C14H14MnN10 [P21/c] was studied in r2SCAN+rVV10, where its bulk modulus equals 19 GPa.
The 155Gd Mössbauer spectrum of Gd2Be2GeSi [P-6m2] was studied in DFT (r2SCAN), where its isomer shift against a source in SmPd3 (Gd) equals 0.52 mm/s, its quadrupole coupling (Gd) equals 0.33 mm/s, its field gradient Vzz (Gd) equals 0.75 ×10²¹ V/m² and its field gradient's asymmetry (Gd) equals 0.00.
BiY2S [R-3m] was studied in r2SCAN+rVV10, where its volume equals 26 Å³/atom.
Within DFT (r2SCAN), Fr2TlF5 [P4/mmm] is found to have a mean Bader basin volume (Fr) of 40.8 Å³, a mean Bader basin volume (Tl) of 14.6 Å³ and a mean Bader basin volume (F) of 17.2 Å³.
Mn2FeGe3 [Cmmm] was studied in DFT (r2SCAN), where its elastic constant (C11) equals 265 GPa, its elastic constant (C12) equals 85.6 GPa, its elastic constant (C13) equals 53.6 GPa, its elastic constant (C22) equals 271 GPa, its elastic constant (C23) equals 49.2 GPa and its elastic constant (C33) equals 248 GPa.
Within r2SCAN+rVV10, CdTl2GeTe4 [I-42m] is found to have a distance to the next valence band of 0.51 eV.
Within DFT (r2SCAN), Al2Y6CO [Fm-3m] is found to have an absorption of a small sphere in water (400 to 700 nm) of 15 μm²/μm³ and an absorption of a small sphere in water (700 to 1350 nm) of 3.2 μm²/μm³.
Within r2SCAN+U shifted to the HSE06 gap, CrMnTlO6 [C2] is found to have a refractive index at long wavelengths of 3.28, an electronic permittivity of 10.8, a refractive index at 589 nm of 2.88, a birefringence at long wavelengths of 0.412, a birefringence at 589 nm of 0.763 and an onset of direct absorption at 1 per μm of 1.35 eV.
PaFrTe3 [Pm-3m] was studied in r2SCAN+rVV10, where its energy of formation equals -1.1 eV/atom.
Within r2SCAN+rVV10, Ag2BaSiTe2S2 [C2] is found to have a mean electron mass of 0.50 m_e.
Y2O2S [Immm] was studied in DFT (r2SCAN), where its field gradient Vzz (Y) equals 3.78 ×10²¹ V/m², its field gradient's asymmetry (Y) equals 0.25, its field gradient Vzz (O) equals 0.56 ×10²¹ V/m², its field gradient's asymmetry (O) equals 0.70, its quadrupole coupling size (O) equals 0.348 MHz and its highest NQR line (O) equals 0.097 MHz.
Within r2SCAN+rVV10, Bi2CuY [P4/nmm] is found to have a mean Bader charge (Y) of 1.63 e, a mean Bader charge (Cu) of -0.25 e and a mean Bader charge (Bi) of -0.69 e.
Within r2SCAN+U, Ru4Cu3O12 [Im-3] is found to have a states at the Fermi level of 0.25 per eV per atom.
Within DFT (r2SCAN), NbPa2Na3N6 [C2/m] is found to have an energy above hull of 29 meV/atom, a cohesive energy of 5.52 eV/atom, a density of 6.86 g/cm³ and a formation energy with spin-orbit coupling of -1.278 eV/atom.
Within DFT (r2SCAN), Hf2S [P63/mmc] is found to have an elastic constant (C11) of 213 GPa, an elastic constant (C12) of 91.5 GPa, an elastic constant (C13) of 92.3 GPa, an elastic constant (C33) of 289 GPa and an elastic constant (C44) of 105 GPa.
Within DFT (r2SCAN), YCo4In [F-43m] is found to have a net moment of 1.1 μB/atom.
GaCsSb2 [C2/c] was studied in r2SCAN+rVV10 shifted to the HSE06 gap, where its refractive index at 589 nm (along b) equals 3.09, its refractive index at 589 nm (at 55° from a) equals 3.44 and its refractive index at 589 nm (at 34° from c) equals 4.26.
Within DFT (r2SCAN), InRhEu [Pnma] is found to have a calculated band gap of 0.0 eV. Measurements on InRhEu (Pnma) find a band gap of 0 eV (metallic, no gap).
LiSbOS [Pca21] was studied in r2SCAN+rVV10, where its volume equals 19 Å³/atom.
HfCuAu [I4mm] was studied in DFT (r2SCAN), where its mean interband ε2 from 800 to 2500 nm equals 24.
Y6GeSi2S3 [C2/m] was studied in DFT (r2SCAN) (remark: metallic, and in good metals electrons carry most of the heat), where its bulk over shear modulus equals 1.59, its longitudinal sound speed equals 5.54 km/s, its transverse sound speed equals 3.24 km/s, its mean sound speed equals 3.59 km/s, its Debye temperature equals 374 K and its minimum lattice thermal conductivity equals 0.82 W/(m K).
Within DFT (r2SCAN), Pd12YB4 [Im-3] is found to have an interband ε2 (3 eV) of 13 and an interband ε2 (5 eV) of 9.9.
Au3Sr3Si [C2/m] was studied in DFT (r2SCAN), where its volume equals 28 Å³/atom.
Within r2SCAN+U+rVV10, alpha-CrF4 [P42/mnm] is found to have an electron density of states mass of 48 m_e, an effective density of conduction states at 300 K of 8.3e+21 per cm³, a distance to the next conduction band of its spin of 0.00 eV, a hole mass of 26 m_e, a hole density of states mass of 21 m_e and an effective density of valence states at 300 K of 2.5e+21 per cm³.